{"compound": "L10 NiPd", "space_group": "P4/mmm", "system": "1 + 1 superlattice", "method": "DFT-r2SCAN", "remark": "doubtful: it includes the strain energy of another functional's geometry", "E_f [eV per atom]": 0.04}
{"compound": "A-La2O3", "experiment": "La2O3 (Ia-3): volume = 18.62 Å³/atom (diffraction)", "method": "MACE-MPA-0 (machine-learned potential)", "cell volume per atom [Å³ per atom]": 16.5}
{"compound": "HfZrCN", "space_group": "P3m1, #156", "system": "(2,2) superlattice", "method": "DFT (LDA)", "remark": "doubtful: it includes the strain energy of another functional's geometry", "E_f [eV per atom]": -1.43}
{"compound": "FeRuCo3Ni3", "space_group": "P-4m2, #115", "system": "(1,1) superlattice", "method": "PET-OMat-S (machine-learned potential)", "Hill-averaged shear modulus GH [GPa]": 87.27, "Hill-averaged Young's modulus [GPa]": 224.7, "c11 [GPa]": 236.1, "c12 [GPa]": 139.7, "c13 [GPa]": 146.7, "c33 [GPa]": 248.2}
{"compound": "Y2CF", "space_group": "R-3m, #166", "method": "DFT-PBEsol", "cell volume per atom [Å³ per atom]": 15.7}
{"compound": "LaYAl2O6", "space_group": "R32, #155", "system": "(1,1) superlattice", "method": "BLYP", "E_f [eV per atom]": -3.48}
{"compound": "TaNbN2", "space_group": "Pmm2, #25", "system": "(4,4) superlattice", "method": "DFT-PBE", "mean nearest-neighbour (NN) distance of tantalum for a coordination number of 6 [Å]": 2.236}
{"compound": "Ti2NbVCr2N6", "space_group": "P3m1, #156", "system": "(1,1) superlattice", "method": "DFT (LDA)", "E_f [eV per atom]": -1.37}